C5 Ge3 Si8 [#6], at 10 GPa by DFT (PBEsol) → density of states within about 0.4 eV of the Fermi level 0.183 states/eV per atom
Zn5S2Se3 [I-4m2] by HSE06 hybrid DFT → computed band gap 2.56 eV; vs experiment: ZnS0.4Se0.6 (alloy, F-43m): band gap 2.83 eV (film, optical transmittance)
LiTaO3 [R-3c] by HSE06@PBE → computed smallest direct gap 5.251 eV; vs experiment: LiTaO3 (R3c): smallest direct gap 4.9 eV (298 K)
Hf2 Ni1 Ru1 [#123] by rSCAN → computed band gap 0.00 eV
Co2 P2 Si1 Ti3 [#63] by DFT (PBE) → largest spin moment on one atom 0.000 μB
Nb1 Ni6 V1 [#12], -1% uniaxial strain along [001] by DFT (PBEsol) → volume 11.3 Å³/atom
Ag1 Au1 In3 [#5] by DFT (PBEsol) → energy of formation -0.07 eV/atom
N8 Si5 Zr1 [#216] by GLLB-SC → hole mass (harmonic mean over directions) 1.660 m_e
Hf4SSeTe6, sheet, on the lattice of Mo4SSeTe6 by r²SCAN+D3(BJ) → computed band gap 0.00 eV
Bi1 Co3 In1 S2 [#166], +3% biaxial strain in the (0001) plane by DFT (PBEsol) → lattice constant a 5.508 Å, lattice constant c 13.01 Å, density 8.230 g/cm³, mean distance to the nearest neighbour 2.313 Å, shortest distance from In to its first shell of neighbours 2.689 Å, longest distance from In to its first shell of neighbours 2.689 Å
Bi1 In1 Ni2 [#31] by DFT (PBE) → longest distance from In to its first shell of neighbours 2.825 Å
Zr3N2O3 [Cmc21], +2.25% biaxial strain in the (001) plane by DFT (PBEsol) → longest distance from Zr to its first shell of neighbours 2.462 Å, strain normal to the (001) plane -1.607 %
Ni1 Ru1 [#221], at 1.5 GPa by SevenNet-0 (machine-learned potential) → volume 12.2 Å³/atom
O4 Ta1 W1 [#187], +0.75% biaxial strain in the (0001) plane by rVV10 → density of states within about 0.2 eV of the Fermi level 0.502 states/eV per atom, mean in-plane stress, positive in tension 4.362 GPa
Cu2HgSiTe4 [C2] by PET-OMat-S+D3(BJ) (machine-learned potential) → volume 27.5 Å³/atom
ordered Ga4Sn0.5Ge0.5O8 [#2], -3% biaxial strain in the (010) plane by r2SCAN meta-GGA → energy relative to the unstrained cell 20.34 meV/atom, mean in-plane stress, positive in tension -9.589 GPa
Fe1 Lu1 Ni1 O4 [#160] by PET-OMat-S (machine-learned potential) → bulk modulus 151 GPa
elpasolite Cs2NaBiF6 [Fm-3m] by HSE06 hybrid DFT → computed band gap 6.47 eV
T2-phase sodium niobate, +0.5% biaxial strain in the (100) plane by PET-OMAD-S+D3(BJ) (machine-learned potential) → volume 11.7 Å³/atom; vs experiment: unstrained NaNbO3 (Pbcm): volume 11.88 Å³/atom (diffraction)
Co1 Ir1 [#166], -0.8% uniaxial strain along [11-20] by PET-OMat-S (machine-learned potential) (remark: not the ground state) → volume 12.8 Å³/atom
indium(I) iodide, freestanding sheet by DFT-LDA → ionization energy 4.82 eV
Al2 C3 Zr5 [#166] by DFT (PBEsol) → energy of formation -0.77 eV/atom
Al1 Hf2 Zr3 [#155] by PET-OMat-S (machine-learned potential) → volume 21.8 Å³/atom
RuNi3Si4 [R3] by DFT (PBEsol) → volume 11.5 Å³/atom
CsRbH2 [P4/mmm] by PBE0 → computed smallest direct gap 3.782 eV
ordered CdSe0.75Te0.25 [#156] by DFT (PBEsol) → density 5.693 g/cm³, mean distance to the nearest neighbour 2.658 Å, lattice constant a 4.378 Å, lattice constant c 14.30 Å, mean distance from the Cd site to its 4 nearest neighbours 2.683 Å
Ba1 Ca2 Pb1 Se1 [#123] by r2SCAN meta-GGA → computed band gap 0.00 eV
TiSi4C5 [I-4m2] by PET-OMat-S (machine-learned potential) → lowest optical phonon at the zone centre (negative if imaginary) 145.3 cm⁻¹
Ti [Fm-3m], +1.6% uniaxial strain along [110] by DFT (PBEsol) → density of states within about 0.2 eV of the Fermi level 1.671 states/eV per atom, mean Fermi velocity 3.513 10⁵ m/s, energy relative to the unstrained cell 1.124 meV/atom, uniaxial stress, positive in tension 1.734 GPa
Ba2ZrPbO6 [P4/mmm] by AM05 (remark: doubtful) → hole mass (harmonic mean over directions) 1.415 m_e
In3Ga2Al3N8 [P3m1], +1.2% uniaxial strain along [11-20] by SevenNet-0 (machine-learned potential) → energy relative to the unstrained cell 1.151 meV/atom, uniaxial stress, positive in tension 2.382 GPa
ordered In0.5Ga0.5N [#8], +0.5% uniaxial strain along [010] by DFT (PBE) → hole mass (harmonic mean over directions) 0.142 m_e, energy relative to the unstrained cell 0.194 meV/atom, uniaxial stress, positive in tension 0.982 GPa